Simulation summary

MoAs (molybdenum monoarsenide) (space group I4$_1$md), in the unit cell of NbAs | PET-OMAD-S (machine-learned potential) | elastic constant C44 62.52 GPa
RuRhGa$_2$ (space group Fm-3m), in the unit cell of RuCoGa$_2$ | PBEsol | elastic constant C44 144.5 GPa | Poisson's ratio (Hill average) 0.304 | longitudinal speed of sound in a polycrystal 6.522 km/s | transverse speed of sound in a polycrystal 3.460 km/s | elastic Debye temperature 496.1 K
ordered GaP$_{0.5}$As$_{0.5}$ (space group P-4m2), in the unit cell of Al$_2$PAs | SevenNet-l3i5+D3(BJ) (machine-learned potential) | elastic constant C44 45.59 GPa | Poisson's ratio (Hill average) 0.293 | longitudinal speed of sound in a polycrystal 4.971 km/s | transverse speed of sound in a polycrystal 2.691 km/s | elastic Debye temperature 322.2 K
Co$_7$Ge$_2$Si$_2$ (space group P3m1) | PET-OMat-S (machine-learned potential) | elastic constant C44 43.54 GPa
CSi$_7$ (space group P-4m2) | GFN1-xTB (tight binding) | elastic constant C44 66.92 GPa | Poisson's ratio (Hill average) 0.287 | Vickers hardness (empirical estimate) 7.971 GPa | longitudinal speed of sound in a polycrystal 8.767 km/s | transverse speed of sound in a polycrystal 4.791 km/s | elastic Debye temperature 597.9 K
CuZnO$_2$ (space group P-4m2) | SevenNet-0 (machine-learned potential) | elastic constant C44 41.11 GPa | Poisson's ratio (Hill average) 0.421 | longitudinal speed of sound in a polycrystal 5.477 km/s | transverse speed of sound in a polycrystal 2.019 km/s | elastic Debye temperature 297.2 K
CdTi$_2$SiO$_6$ (space group P-3m1) | PET-OMat-S (machine-learned potential) | elastic constant C44 65.96 GPa
L12 ScPd3 (space group Pm-3m) | PBEsol | elastic constant C44 98.30 GPa | Poisson's ratio (Hill average) 0.318 | longitudinal speed of sound in a polycrystal 5.209 km/s | transverse speed of sound in a polycrystal 2.690 km/s | elastic Debye temperature 361.2 K
In$_2$NP (space group P-4m2) | LDA | elastic constant C44 48.27 GPa | Poisson's ratio (Hill average) 0.331 | Vickers hardness (empirical estimate) 5.654 GPa | longitudinal speed of sound in a polycrystal 5.049 km/s | transverse speed of sound in a polycrystal 2.536 km/s | elastic Debye temperature 314.2 K
YAlO$_3$ (yttrium monoaluminate) (space group R3m) | SevenNet-0 (machine-learned potential) | elastic constant C44 103.9 GPa | Poisson's ratio (Hill average) 0.321 | longitudinal speed of sound in a polycrystal 7.610 km/s | transverse speed of sound in a polycrystal 3.905 km/s | elastic Debye temperature 566.6 K; vs expt.: YAlO3 (Pnma): longitudinal speed of sound 8.127 km/s (isotropic value from measured K); YAlO3 (perovskite structure, Pnma): transverse speed of sound 4.57 km/s (polycrystal)
Al2NP (space group P3m1) | PBE | elastic constant C44 50.05 GPa | Poisson's ratio (Hill average) 0.276 | Vickers hardness (empirical estimate) 8.456 GPa | longitudinal speed of sound in a polycrystal 8.249 km/s | transverse speed of sound in a polycrystal 4.589 km/s | elastic Debye temperature 611.0 K
Cd4Zn2SSe5 (space group P3m1) | MACE-MPA-0 (machine-learned potential) | elastic constant C44 13.77 GPa | Poisson's ratio (Hill average) 0.341 | longitudinal speed of sound in a polycrystal 3.650 km/s | transverse speed of sound in a polycrystal 1.794 km/s | elastic Debye temperature 199.2 K
KLiBi$_2$O$_6$ (space group R3) | SevenNet-0+D3(BJ) (machine-learned potential) | elastic constant C44 53.25 GPa | Poisson's ratio (Hill average) 0.267 | longitudinal speed of sound in a polycrystal 4.690 km/s | transverse speed of sound in a polycrystal 2.644 km/s | elastic Debye temperature 364.7 K
GaIn$_2$B$_3$Sb$_6$ (space group P3m1) | PET-MAD-S 1.6 (machine-learned potential) | elastic constant C44 27.34 GPa | Poisson's ratio (Hill average) 0.279 | Vickers hardness (empirical estimate) 4.625 GPa | longitudinal speed of sound in a polycrystal 4.098 km/s | transverse speed of sound in a polycrystal 2.267 km/s | elastic Debye temperature 258.3 K
Zr$_5$AgSn$_3$ (space group P6$_3$/mcm) | SevenNet-l3i5 (machine-learned potential) | elastic constant C44 30.89 GPa | Poisson's ratio (Hill average) 0.333 | longitudinal speed of sound in a polycrystal 4.559 km/s | transverse speed of sound in a polycrystal 2.283 km/s | elastic Debye temperature 271.9 K
Pd$_4$FePt$_3$ (space group I4/mmm) | PET-OMat-S (machine-learned potential) | elastic constant C44 79.35 GPa
ScYN2 (space group P4/mmm) | PBEsol (remark: doubtful) | elastic constant C44 140.5 GPa | Poisson's ratio (Hill average) 0.199 | longitudinal speed of sound in a polycrystal 8.448 km/s | transverse speed of sound in a polycrystal 5.182 km/s | elastic Debye temperature 727.1 K
HgZn$_2$STe$_2$ (space group P3m1) | PET-OMat-S (machine-learned potential) | elastic constant C44 15.75 GPa | Poisson's ratio (Hill average) 0.326 | longitudinal speed of sound in a polycrystal 3.291 km/s | transverse speed of sound in a polycrystal 1.671 km/s | elastic Debye temperature 182.2 K
Mn$_2$PI (space group P-6m2) | PET-OMat-S (machine-learned potential) (remark: not the ground state) | elastic constant C44 4.65 GPa | Poisson's ratio (Hill average) 0.195
Ag$_3$Bi$_2$AsSe$_6$ (space group P-3m1) | PET-MAD-S 1.6 (machine-learned potential) | elastic constant C44 19.61 GPa | Poisson's ratio (Hill average) 0.350 | longitudinal speed of sound in a polycrystal 3.401 km/s | transverse speed of sound in a polycrystal 1.632 km/s | elastic Debye temperature 190.1 K
In$_4$AuSb$_5$ (space group R3m) | PET-OMat-S (machine-learned potential) | elastic constant C44 5.72 GPa | Poisson's ratio (Hill average) 0.393 | longitudinal speed of sound in a polycrystal 2.960 km/s | transverse speed of sound in a polycrystal 1.243 km/s | elastic Debye temperature 127.9 K
CsCl-type cobalt monoaluminide | r2SCAN+rVV10 | elastic constant C44 166.4 GPa | Poisson's ratio (Hill average) 0.225 | longitudinal speed of sound in a polycrystal 7.761 km/s | transverse speed of sound in a polycrystal 4.622 km/s | elastic Debye temperature 681.7 K; vs expt.: Debye temperature 630 K (calorimetric, adiabatic low-temperature calorimetry)
MgIr$_6$Ga$_6$ (space group P6/mmm) | MACE-MPA-0 (machine-learned potential) | elastic constant C44 7.94 GPa | Poisson's ratio (Hill average) 0.417
PtNi$_3$Cu$_2$Al$_4$ (space group P3m1) | PET-OMat-S (machine-learned potential) | elastic constant C44 40.70 GPa
ScAlO$_3$ (scandium orthoaluminate) (space group R3c) | SevenNet-l3i5 (machine-learned potential) | elastic constant C44 95.62 GPa | Poisson's ratio (Hill average) 0.279 | longitudinal speed of sound in a polycrystal 8.885 km/s | transverse speed of sound in a polycrystal 4.921 km/s | elastic Debye temperature 756.3 K; vs expt.: ScAlO3 (Pnma): transverse speed of sound 4.86 km/s (polycrystal, bulk density 4.15 g/cm3); ScAlO3 (perovskite, Pnma): longitudinal speed of sound 10.08 km/s (isotropic aggregate)
InGa$_2$P$_3$ (space group I-4m2) | GFN1-xTB (tight binding) | elastic constant C44 45.45 GPa | Poisson's ratio (Hill average) 0.287 | Vickers hardness (empirical estimate) 5.403 GPa | longitudinal speed of sound in a polycrystal 5.399 km/s | transverse speed of sound in a polycrystal 2.953 km/s | elastic Debye temperature 342.7 K
CuAu-ordered Ga2AsSb (space group P-4m2) | PBEsol | elastic constant C44 44.00 GPa | Poisson's ratio (Hill average) 0.251 | Vickers hardness (empirical estimate) 5.284 GPa | longitudinal speed of sound in a polycrystal 4.393 km/s | transverse speed of sound in a polycrystal 2.533 km/s | elastic Debye temperature 284.2 K
ordered Ge$_{2.5}$Si$_{0.5}$N$_4$ (space group I-4) | PET-MAD-S 1.6 (machine-learned potential) | elastic constant C44 171.2 GPa | Poisson's ratio (Hill average) 0.273 | Vickers hardness (empirical estimate) 17.74 GPa | longitudinal speed of sound in a polycrystal 8.300 km/s | transverse speed of sound in a polycrystal 4.638 km/s | elastic Debye temperature 692.6 K
Mn$_3$Pd (space group P-6m2) | PET-OMat-S (machine-learned potential) | elastic constant C44 69.92 GPa | Poisson's ratio (Hill average) -0.220 | longitudinal speed of sound in a polycrystal 3.894 km/s | transverse speed of sound in a polycrystal 2.992 km/s | elastic Debye temperature 412.8 K
MgGeN$_2$ (magnesium germanium nitride) (space group P3m1) | PBEsol+D3(BJ) | elastic constant C44 50.38 GPa
CoNi$_2$Cu$_2$ (space group R3m) | MACE-MPA-0 (machine-learned potential) | elastic constant C44 63.45 GPa | Poisson's ratio (Hill average) 0.303 | longitudinal speed of sound in a polycrystal 5.506 km/s | transverse speed of sound in a polycrystal 2.928 km/s | elastic Debye temperature 434.1 K
Ga$_2$CO (space group P-6m2) | MACE-MPA-0 (machine-learned potential) | elastic constant C44 80.93 GPa | Poisson's ratio (Hill average) 0.352 | longitudinal speed of sound in a polycrystal 6.451 km/s | transverse speed of sound in a polycrystal 3.081 km/s | elastic Debye temperature 446.8 K